DFT results

WSTe [P-6m2, hexagonal], (0001)-plane biaxial strain: +2.4%
functional: PET-MAD-S 1.6+D3(BJ) (machine-learned potential)
volume: 22 Å³ per atom

Al2GaScN4 [Cm, monoclinic]
functional: PBEsol
mean electron effective mass: 0.28 electron masses

InBNSb [P3m1, trigonal], (11-20)-plane biaxial strain: -0.75%
functional: PET-MAD-S 1.6 (machine-learned potential)
volume: 17 Å³ per atom

SnCoAg2 [Pm, monoclinic], FM ordering
functional: PBEsol
volume: 16 Å³ per atom

MnLi2C2O6 [P21/c, monoclinic]
functional: r2SCAN
net magnetic moment: 0.0 μB per atom

Ga5AsSb4 [Imm2]
functional: r2SCAN+D3(BJ)
remark: doubtful: it includes the strain energy of another functional's geometry
formation energy: -0.2 eV per atom

CuSr2SbO6 [Fm-3m, cubic], -1% axial strain in the [001] direction
functional: PBE+D3
net magnetic moment: 0.2 μB per atom

BaZrTe3 [P63/mmc]
functional: SevenNet-0 (machine-learned potential)
volume: 34 Å³ per atom

HfZr2S6 [P-3m1]
functional: MACE-MPA-0 (machine-learned potential)
bulk modulus: 84 GPa

copper silver selenide [P4/nmm, tetragonal], +1.5% axial strain in the [110] direction
functional: LDA (VWN)
remark: doubtful
density of states within about 0.2 eV of the Fermi level: 0.106 states/eV per atom

PtMoSe4 [P2/m, monoclinic]
functional: PBEsol
remark: not the ground state
density of states within about 0.2 eV of the Fermi level: 0.628 states/eV per atom
largest spin moment on one atom: 0.000 μB

SbB3N4 [Pmm2]
functional: PBE+D3(BJ)
volume: 13 Å³ per atom

AgInTe2 [P-421m, tetragonal], +4.5% biaxial strain parallel to (100), zero out-of-plane strain
functional: r2SCAN
energy relative to the unstrained cell: 30.95 meV/atom
mean in-plane stress, positive in tension: 3.374 GPa

rocksalt silver(I) chloride [Fm-3m, cubic], shear strain of +1.5% between the [001] and [110] directions
functional: PW91+SOC
calculated smallest direct gap: 3.124 eV
measured: unstrained AgCl (Fm-3m): smallest direct gap 5.15 eV

InAgPBr [P2/m, monoclinic]
functional: PBEsol
remark: without LO-TO splitting
highest zone-center phonon frequency: 267 cm⁻¹

cubic PTO, starting symmetry: Pmmm
functional: PBE
remark: doubtful: it includes the strain energy of another functional's geometry
formation energy: -2.2 eV per atom
measured: PbTiO3 (P4mm): formation enthalpy -1191 kJ/mol (single crystal, 298 K, Knudsen effusion mass spectrometry with DSC heat capacities)

Ni3Pd2RuFe2 [Pmm2, orthorhombic], (010)-plane biaxial strain: -0.75%
functional: PET-OMat-S (machine-learned potential)
volume: 13 Å³ per atom

CdHg4S5 [R3m]
functional: PET-MAD-S 1.6 (machine-learned potential)
shear modulus (Hill average): 12.39 GPa
Young's modulus (Hill average): 34.58 GPa
elastic constant C11: 73.34 GPa
elastic constant C12: 50.42 GPa
elastic constant C13: 41.41 GPa
elastic constant C33: 83.30 GPa

GeSc4Te7 [P-3m1, trigonal]
functional: rev-vdW-DF2
volume: 29 Å³ per atom

gamma-cuprous bromide [F-43m, cubic], -1% axial strain in the [111] direction
functional: PBE+D3(BJ)
energy relative to the unstrained cell: 0.249 meV/atom
uniaxial stress, positive in tension: -0.358 GPa

wurtzite magnesia, (10-10)-plane biaxial strain: +1%
functional: PBE
volume: 12 Å³ per atom
measured: unstrained MgO (Fm-3m): volume 9.34 Å³/atom (diffraction)

Mo2NbTaC2 [P3m1, trigonal], 40% unlike-species pairs, P3m1 ordering
functional: AM05
density of states within about 0.4 eV of the Fermi level: 0.363 states/eV per atom

Cr2F5 [C2/c], -1.5% uniaxial strain along [010]
functional: PET-OMat-S (machine-learned potential)
volume: 13 Å³ per atom
measured: unstrained Cr2F5 (C2/c): volume 12.87 Å³/atom (diffraction)

bct tin [I4/mmm, tetragonal]
functional: PBE+D3(BJ)
volume: 27 Å³ per atom
measured: volume 29.51 Å³/atom (diffraction)